Calculated properties

* TiAl3-type Pt$_{3}$V: LDA V/N 14 Å³/atom; vs measured: volume = 14.36 Å³/atom (diffraction)
* CuRu in No. 187: PBEsol+SOC V/N 13 Å³/atom